Calculated properties

With PET-OMat-S (machine-learned potential), we obtain for CaIn2Si2 in P4mm an atomic volume of 28.5 Å³/atom.
With GGA-PBEsol, we obtain for ordered CoGe0.5Si0.5 in No. 4 ((001) plane strained biaxially by +2%) a first-shell Si bond distance (max.) of 2.825 angstrom and a strain perpendicular to the (001) plane of -1.620 %.
Calculations on Au in Im-3m with DFT-LDA yield an atomic volume of 16.6 Å³/atom. Experiment gives Au (Fm-3m) a volume of 16.96 Å³/atom (diffraction).
Calculations on W2Co3Ni3 in No. 47 with PET-OMat-S (machine-learned potential) (remark: without LO-TO splitting) yield a highest Γ-point phonon frequency of 246 cm⁻¹.